[PBE] LiCoAl2 (Fm-3m, cubic): volume = 12.6 Å³ per atom
[r2SCAN+rVV10] hexagonal sodium bismuthide (P63/mmc, hexagonal): volume = 30.3 Å³ per atom
[r2SCAN] ScMnP (P4/nmm, tetragonal): volume = 15.4 Å³ per atom
[PBE] LiSrBi (P63/mmc, hexagonal): volume = 29.9 Å³ per atom
[r2SCAN+rVV10] Cs2MgAs2 (Ibam): volume = 41.5 Å³ per atom
[PBE] TaNCl2 (Imm2): volume = 24.8 Å³ per atom
[r2SCAN+D4] SeOF2 (seleninyl fluoride) (Pca21, orthorhombic): volume = 15.8 Å³ per atom [measured: volume = 16.44 Å³/atom (diffraction)]
[r2SCAN] rhombohedral K2LiAlF6: volume = 12.4 Å³ per atom [measured: volume = 12.56 Å³/atom (diffraction)]
[r2SCAN+U] BaLaCo2O5 (Pmma, orthorhombic): volume = 13.6 Å³ per atom
[PBE] LiSrN3 (C2/m, monoclinic): volume = 13.4 Å³ per atom
[PBE] HfV2H4 (I41/a, tetragonal): volume = 8.2 Å³ per atom
[r2SCAN+rVV10] LuTeF (Pnma, orthorhombic): volume = 23.2 Å³ per atom